Computed values

Ta4AlC3 MAX phase was studied in RPBE, where its G_iso equals 144 GPa, its aggregate Young's modulus equals 357 GPa, its aggregate Poisson's ratio equals 0.240, its second-order elastic constant C11 equals 440 GPa, its second-order elastic constant C12 equals 124 GPa and its second-order elastic constant C13 equals 133 GPa. Measurements on it find a shear modulus of 132 GPa, a Young's modulus of 324 GPa (β, 413 MAX phase) and a Poisson's ratio of 0.23 (β).
Within vdW-DF-cx, kieserite-type FeSO4·H2O is found to have a G_iso of 25.5 GPa, an aggregate Young's modulus of 65.7 GPa, an aggregate Poisson's ratio of 0.286, a second-order elastic constant C11 of 130 GPa, a second-order elastic constant C12 of 57.8 GPa and a second-order elastic constant C13 of 33.1 GPa.
YbCd6 (I23, cubic) was studied in r²SCAN+D3, where its mean atomic volume equals 22.0 Å3/atom. Experimentally, YbCd6 (I23) has a volume of 22.76 Å³/atom (diffraction).
Within LDA, cubic BaF2 (Fm-3m, cubic) is found to have a high-frequency dielectric constant of 2.47. In the lab, BaF2 (Fm-3m) shows an electronic permittivity of 2.157 (fluorite, 80 K).
Ti4Ni2O (Fd-3m, cubic) was studied in AM05, where its second-order elastic constant C33 equals 278 GPa, its second-order elastic constant C44 equals 77.7 GPa and its second-order elastic constant C66 equals 77.7 GPa.
Within vdW-DF2, Cu3SbSe4 (I-42m, tetragonal) is found to have a second-order elastic constant C33 of 59.2 GPa, a second-order elastic constant C44 of 20.9 GPa and a second-order elastic constant C66 of 19.2 GPa.
Within PET-MAD (a learned potential that was trained on r²SCAN), at its own relaxed structure and not DFT's, Lu5In3 (P6_3/mcm, hexagonal) is found to have a mean atomic volume of 26.4 Å3/atom.
Within B3LYP, BaFeSi4O10 (P4/ncc) is found to have a μ_spin(Fe) of 3.44 μB.
Within HSEsol, C14 ScMn2 (P63/mmc) is found to have a μ_spin(Mn) of 4.06 μB.
γ′-Ni3Al (Pm-3m, cubic) was studied in BEEF-vdW, where its mean atomic volume equals 11.5 Å3/atom.
CoSn-type RhPb was studied in vdW-DF2, where its mean atomic volume equals 24.1 Å3/atom. Experiment gives it a volume of 20.61 Å³/atom (diffraction).
Within PBE+D3, CaZn2P2 (P-3m1) is found to have a mean atomic volume of 18.4 Å3/atom. When CaZn2P2 (P-3m1) is measured, the volume is 19.31 Å³/atom (diffraction).
M'-YTaO4 (P2/c) was studied in vdW-DF-cx, where its E_form equals -3.40 eV per atom. Experiment gives it a formation enthalpy of -2067 kJ/mol (M' monoclinic, powder, 298 K, oxide melt solution calorimetry with literature oxide enthalpies).
Er3Al5O12 (Ia-3d) was studied in revPBE+D3, where its E_form equals -3.27 eV per atom.
PbCuAsS3 (Pmn2_1, orthorhombic) was studied in PBE, where its static k value equals 20.3. Measurements on it find a static permittivity of 40 (seligmannite, 295 K, at 2 GHz).
hexagonal LaBr3 (on the r2SCAN+rVV10 structure) was studied in HSE06 with spin-orbit coupling, where its theoretical band gap equals 4.44 eV. In the lab, LaBr3 (P63/m) shows a band gap of 5.9 eV.